First-principles data

When ZnCd₂S₃ in No. 22 is calculated with HSE06@PBE, the computed band-gap energy is 2.31 eV.

When ordered AlP₀.₆As₀.₄ (100) in No. 44 (d_slab = 5.9 Å) is calculated with vdW-DF-cx, the computed band-gap energy is 0.33 eV.

Measurements on bulk CdI2 (P63mc) find a band gap of 3.47 eV (an indirect gap, at an unstated temperature, from the absorption edge). When a sheet of 4H-cadmium iodide in No. 186 (3 monolayers) is calculated with HSE06@PBE, the computed band-gap energy is 3.14 eV.

We ran PBE0@PBE on phenacite-type germanium nitride and found that its computed band-gap energy is 4.17 eV.

In the lab, bulk Ba2YNbO6 (Fm-3m) shows a band gap of 3.8 eV (powder, diffuse reflectance). When double perovskite BYNO (110) (d_slab = 11.9 Å) is calculated with PBEsol, the computed band-gap energy is 2.60 eV.

When Ga₁₃C₂ in No. 166 is calculated with r2SCAN, the computed band-gap energy is 0.00 eV.

As measured, TiO2 (TiO2 (B), C2/m) has a band gap of 3.0 eV (n-type). When the (001) surface of TiO2(B) in C2/m (19.0 Å film) is calculated with PBEsol, the computed band-gap energy is 2.47 eV.

In experiments on bulk Si (4-layer polytype, P63/mmc), the band gap is 1.2 eV (optical transmission). When lonsdaleite silicon (0001) (15.8 Å thick hydrogen-passivated film) is calculated with PBE, the computed band-gap energy is 0.67 eV.

We ran PBE on Al₄Sr (100) in No. 139 (d_slab = 8.9 Å) and found that its computed band-gap energy is 0.00 eV.

When Ge0.8Si0.2 (alloy, Fd-3m) is measured, the band gap is 0.86 eV (single crystal). When Ge4Si in C2/m is calculated with HSE06@PBE, the computed band-gap energy is 0.92 eV.

When BiPd₂Sb (112̄0) in No. 187 (d_slab = 4.2 Å) is calculated with r2SCAN+rVV10, the computed band-gap energy is 0.00 eV.

We ran rSCAN on a sheet of ZrSnS4 in P2/m (1 layer) and found that its computed band-gap energy is 0.58 eV.

When a sheet of HfZrS4 in C2/m (2 layers) is calculated with PBE0@PBE, the computed band-gap energy is 2.63 eV.

We ran vdW-DF-C09 on CuNi (100) in No. 12 (d_slab = 8.1 Å) and found that its computed band-gap energy is 0.00 eV.

We ran PBE on IrRu (110) in No. 123 (d_slab = 11.4 Å) and found that its computed band-gap energy is 0.00 eV.

We ran PBE on PbSiGe₂ (112̄0) in No. 160 (d_slab = 4.2 Å) and found that its computed band-gap energy is 0.41 eV.

We ran GLLB-SC on SnSiC2 in R3m and found that its computed band-gap energy is 1.93 eV.

When ZnHgCdSe₃ (112̄0) in No. 156 (d_slab = 6.3 Å) is calculated with PW91, the computed band-gap energy is 1.30 eV.

In the lab, SiC (P63mc) shows a band gap of 3.3 eV (4H, approximate). When 4H-SiC in P63mc is calculated with PBE+D3, the computed band-gap energy is 2.22 eV.

Measurements on CdTe (wurtzite, P63mc) find a band gap of 1.53 eV (nanostructure, micro-photoluminescence). When hexagonal cadmium telluride is calculated with PBE, the computed band-gap energy is 0.82 eV.

Experimentally, bulk GaAs (zincblende, F-43m) has a band gap of 1.42 eV (300 K, spectroscopic ellipsometry). We ran vdW-DF-C09 on the (11-20) surface of wurtzite GaAs in P63mc (4.0 Å film) and found that its computed band-gap energy is 1.79 eV.

We ran WC on RhCo₂Ir₃HfAs₄ in No. 38 and found that its computed band-gap energy is 0.00 eV.

When Ta2O5 (Amm2) is measured, the band gap is 4.0 eV (powder, diffuse reflectance). We ran PBEsol on tantalum pentoxide in No. 65 and found that its computed band-gap energy is 2.09 eV.

When ordered AlP₀.₅As₀.₅ (112̄0) in No. 160 (d_slab = 9.9 Å) is calculated with HSE03, the computed band-gap energy is 1.38 eV.